Simulation summary

Formula & Symmetry & Case & Theory & Remark & Volume [A^3/atom] & experimental value \\
\hline
MoTa$_{2}$ & Fmmm & - & GGA-PBEsol & - & 17 & - \\
NiCo$_{2}$Ru$_{2}$Si$_{10}$ & Cm & +2% biaxial strain in the (001) plane & GGA-PBEsol & - & 14 & - \\
ordered Ga$_{0.5}$Al$_{0.5}$P$_{0.375}$As$_{0.625}$ & Pm & +1.6% uniaxial strain along [010] & PET-OMat-S (machine-learned potential) & - & 23 & - \\
VZn2Al & P4/mmm & - & PET-MAD-S 1.6 (machine-learned potential) & - & 14 & - \\
CuLiCl$_{2}$ & R-3m & at 9 GPa & PW91 & - & 15 & - \\
MoNb$_{2}$O$_{6}$ & P4$_{2}$/mnm & -1.5% uniaxial strain along [001] & PET-OMat-S (machine-learned potential) & doubtful: it relaxed to a cell whose proportions differ from the given one's by over 8% & 12 & - \\
La$_{3}$Si$_{2}$N$_{3}$O$_{4}$ & Immm & +0.75% biaxial strain in the (001) plane & vdW-DF-cx & - & 12 & - \\
ordered Cd$_{0.5}$Zn$_{0.5}$SnO$_{2}$ & Imm2 & - & DFT-LDA & - & 16 & - \\
PtZrCo$_{6}$Ge$_{5}$ & P-6m2 & - & GGA-PBEsol & - & 13 & - \\
wolframite-type manganese tungstate & - & ↑↓↑↓ spin stacking of (001) planes & PBE+U & - & 12 & MnWO4 (P2/c): volume 11.58 Å³/atom (diffraction) \\
MnFePd3Ni3 & P-4m2 & - & GGA-PBEsol & - & 13 & - \\
ordered Ge$_{0.0625}$Si$_{0.9375}$ & Amm2 & -0.8% biaxial strain in the (010) plane & Tersoff (force field) & - & 20 & - \\
NiPdSi$_{2}$ & P2$_{1}$/m & -0.75% biaxial strain in the (001) plane & PET-MAD-S 1.6 (machine-learned potential) & - & 13 & - \\
Al$_{2}$Mo & Cmmm & - & AM05 & - & 15 & - \\
CdZnO2 & P3m1 & - & PET-OMAD-S+D3(BJ) (machine-learned potential) & - & 14 & - \\
NiPtFe$_{2}$ & Cmmm & -1% biaxial strain in the (010) plane & EAM (force field) & - & 12 & - \\
CrAgSeTe & R3m & - & optB88-vdW & - & 28 & - \\
ordered GeS$_{0.5}$Se$_{0.5}$ & P2$_{1}$/m & -0.75% uniaxial strain along [010] & DFT-LDA & - & 20 & - \\
AuLi$_{3}$ & Fm-3m & - & r2SCAN meta-GGA & - & 15 & volume 15.64 Å³/atom (diffraction) \\
rock-salt BiY & Fm-3m & - & PW91 & - & 32 & - \\
Ti2Mo2CN & I-4m2 & at 6 GPa & r2SCAN meta-GGA & - & 12 & - \\
Pd$_{2}$NCl & P-4m2 & - & GGA-PBEsol & - & 15 & - \\
ordered Sn$_{0.5}$Ge$_{0.5}$C$_{3}$ & P-42m & at 6 GPa & GGA-PBEsol & - & 9 & - \\
Y2O3 & P-421c & - & MACE-MPA-0 (machine-learned potential) & - & 18 & Y2O3 (Ia-3): volume 14.87 Å³/atom (diffraction) \\